crystal & symmetry & case & experiment & functional & remark & result \\
\hline
YSc₂AlN₄ & I4/mmm & +1% uniaxial strain along [100] & - & PET-OMat-S (machine-learned potential) & - & ΔE vs. the undeformed cell 0.982 meV atom⁻¹; σ_uniaxial (tensile > 0) 2.610 GPa \\
Zr6Mn7Al16 & Fm-3m & - & - & GGA-PBE & - & net spin moment 0.60 μ_B/atom \\
ordered In₀.₇₅Al₀.₂₅N & R3m & -3% biaxial strain in the (10-10) plane, other dimensions held & - & SevenNet-0 (machine-learned potential) & - & ΔE vs. the undeformed cell 28.55 meV atom⁻¹; mean biaxial stress (tension positive) -11.16 GPa \\
SiC₃ & P4̄m2 & +4.5% biaxial strain in the (001) plane & - & HSE & - & theoretical band-gap energy 2.51 eV \\
Ge₂BC₂ & I4/mmm & - & - & RPBE & - & DOS within ~0.2 eV of E_F 0.162 states/eV per atom \\
MnTe & P6₃/mmc & -1.5% biaxial strain in the (0001) plane, other dimensions held & MnTe (P63/mmc): ordered moment 4.62 μB (for Mn, at 2 K, by neutron diffraction, on a single crystal) & GGA-PBE & - & maximum spin magnetic moment on a single atom 4.462 μ_B; ΔE vs. the undeformed cell 4.292 meV atom⁻¹; mean biaxial stress (tension positive) -1.851 GPa \\
Ge₅SSe₂Te₂ & Imm2 & - & - & GGA-PBEsol & - & volume per atom 23.2 Å^3/atom \\
ordered Sn₀.₁₂₅Ge₀.₈₇₅ & Pmm2 & - & - & r²SCAN & - & ΔH_f 0.03 eV atom⁻¹ \\
Ta₃VN₄O₄ & Cm & on the lattice of Ta3NbN4O4 & - & r²SCAN & doubtful & electron band mass 2.07 m0 \\
Zr₃Se₂S₄ & P1̄ & - & - & GLLB-SC & - & theoretical E_g (direct) 2.045 eV \\
Cu3InAlO6 & R3m & - & - & GGA-PBEsol & - & volume per atom 11.2 Å^3/atom \\
TaWMoS₆ & - & 2D sheet & - & GGA-PBEsol & - & DOS within ~0.2 eV of E_F 0.336 states/eV per atom \\
WTaS₂Se₂ & P3m1 & - & - & rev-vdW-DF2 & - & volume per atom 19.9 Å^3/atom \\
GeSi₂O₆ & C222 & on the lattice of SnSi2O6 & - & GGA-PBEsol & - & electron band mass 0.50 m0 \\
Ni₃Cu₃Sn₂ & Pm & +3% biaxial strain in the (001) plane & - & GGA-PBE & - & longest Sn–X distance (X = first-shell neighbor) 2.847 Å; lattice strain Δd/d_0 of the (001) planes -2.732 % \\
CoPt₃Al₆ & P3m1 & - & - & GGA-PBEsol & - & a 4.139 Å; unit cell dimension c 10.27 Å; crystal density 8.785 g/cm3; mean NN distance 2.483 Å; shortest bond length from Co to its first coordination sphere 2.393 Å; longest Co–X distance (X = first-shell neighbor) 2.852 Å \\